Calculated properties

Be27PoS26 (P3m1), (10-10) surface; DFT-r2SCAN; surface energy per unit area 0.9 J/m^2
hexagonal AsC3Ti4 (P63/mmc, No. 194); DFT-r2SCAN; magnetic moment 0.0 μB per atom
MnPtAu (Imm2); DFT-r2SCAN; highest magnetic moment on any atom 4.07 Bohr magnetons; μ_0M_s 0.00 T; absolute spin polarisation at the Fermi level 0.00 %; energy of the lowest non-ferromagnetic order relative to the ferromagnetic state -80 meV per magnetic atom
monoclinic AgMgNaO4Si (Pc, No. 7); DFT-r2SCAN; ρ 4.02 g/cm3; E_hull (compound itself excluded from the hull) 25 meV atom⁻¹; cohesive energy per atom 5.02 eV atom⁻¹
Sr4Zr2GeSiO12 (R-3); DFT-r2SCAN; atomic volume 12 Å³ per atom
monoclinic Ba2In2Pd3PtTl2 (Pm, No. 6), (10-1) facet; DFT-r2SCAN; surface energy per unit area 0.7 J/m^2
rhombohedral B2HfMgO6 (R-3, No. 148); r2SCAN+rVV10; atomic volume 10 Å³ per atom
RuSbAs (P212121), (102) surface; DFT-r2SCAN (remark: on (102), nearest to Ru); activation barrier E_a for H2(ads) dissociation calculated with the r2SCAN functional 0.09 eV; r2SCAN final-state (FS) energy of H2 split into neighbouring adsorbates -0.57 eV
8H-CSi; DFT-HSE06; theoretical E_gap 2.6 eV [experimental value: band gap 2.86 eV (8H, indirect, exciton gap)]
monoclinic GeMo2Nb2S8 (P21/c, No. 14), (001) facet; band alignment (HSE06, as a correction to r2SCAN+rVV10); lower of the electron and hole barriers from rutile TiO2 at the HSE06 level -3.40 eV; hole barrier height from rutile TiO2 (HSE06) -3.40 eV; electron barrier height Φ_e from rutile-phase TiO2 at the lowest-energy face calculated with HSE06 1.31 eV
hexagonal InNaNi2Te2 (P63/mmc, No. 194); DFT-r2SCAN; atomic volume 22 Å³ per atom
tetragonal HfN2Ra (P4/nmm, No. 129), V(N) (q = 0); DFT-r2SCAN; M_tot(with vacancy) − M_tot(pristine) 0.00 Bohr magnetons
LiAc2AgO4 (P4/mmm); DD-r2SCANH with spin-orbit coupling; theoretical E_gap 2.6 eV
cubic Hg4Rh (Im-3m, No. 229), (110) facet, sites: 1; RPA, on RPBE's structures (remark: relaxed again to a volume 12% larger than its try's); RPA adsorption energy of OH 1.10 eV
monoclinic Cu7Nb3O18Ta2V (C2/m, No. 12); DFT-r2SCAN; ΔE_f -2.1 eV atom⁻¹
hexagonal SrTe (P63/mmc, No. 194); r2SCAN+rVV10; atomic volume 46 Å³ per atom
Pt7Ge (I-42m); DFT-r2SCAN; ΔE_f -0.1 eV atom⁻¹
tetragonal Cu5O (I4/mmm, No. 139), (001) facet, sites: 1; RPA, on RPBE's structures; E_ads(H) from the RPA -0.42 eV
β-MgO4S; DFT-r2SCAN; ΔE_f -2.1 eV atom⁻¹ [experimental value: formation enthalpy -1290 kJ/mol, or -2.22 eV/atom (powder, 298.15 K, HCl solution calorimetry by Ko and Daut)]
cubic CoZn3 (Pm-3m, No. 221); r2SCAN+rVV10; highest magnetic moment on any atom 1.49 Bohr magnetons; μ_0M_s 0.00 T; absolute spin polarisation at the Fermi level 0.00 %; energy of the lowest non-ferromagnetic order relative to the ferromagnetic state -97 meV per magnetic atom
trigonal Bi2Ca7I6Te (P-31m, No. 162), (2-1-11) facet; DFT-r2SCAN; surface energy per unit area 0.3 J/m^2
triclinic O5Sc2Si (P-1, No. 2), (011) facet; DFT-r2SCAN; surface energy per unit area 1.3 J/m^2
cubic CScZr (F-43m, No. 216), (311) facet; DFT-r2SCAN; surface energy per unit area 1.8 J/m^2
tetragonal GeO5Sn4 (P4/n, No. 85); DFT-HSE06; theoretical E_g^dir 1.40 eV; theoretical band-gap energy (incl. SOC) 0.84 eV
cubic Bi3Ge3O11 (Pn-3, No. 201); DFT-r2SCAN; ΔE_f -1.5 eV atom⁻¹
tetragonal Ru3Ta2Te (I4/mmm, No. 139); DFT-r2SCAN; ρ 11.01 g/cm3; E_hull (compound itself excluded from the hull) 95 meV atom⁻¹; cohesive energy per atom 6.50 eV atom⁻¹; density of states at the Fermi level 0.14 per eV per atom
cubic GaN (Pm-3n, No. 223); DFT-HSE06; magnetic moment 0.0 μB per atom
VW (Pm-3m), (310) surface; DFT-r2SCAN; surface energy per unit area 3.5 J/m^2
LiHgAl3Si3O12 (P-1); DFT-r2SCAN; shear modulus μ 76 GPa; Young's modulus of elasticity 193 GPa
orthorhombic Ge2O6Ti (Pnnm, No. 58); DFT-r2SCAN; bulk modulus B_0 244 GPa
rhombohedral CuF6Li3 (R-3, No. 148); r2SCAN+U; Wulff-averaged surface energy 0.45 J/m^2; area fraction of the dominant facet family in the Wulff shape 55 %; flatness of the crystal's equilibrium form 1; particle elongation (Gibbs–Wulff construction) 1.11; formation energy of a 5 nm nanoparticle -2.534 eV atom⁻¹
cubic F6In2Si (Fm-3m, No. 225); r2SCAN+rVV10; ρ 4.26 g/cm3; E_hull (compound itself excluded from the hull) 27 meV atom⁻¹; cohesive energy per atom 4.47 eV atom⁻¹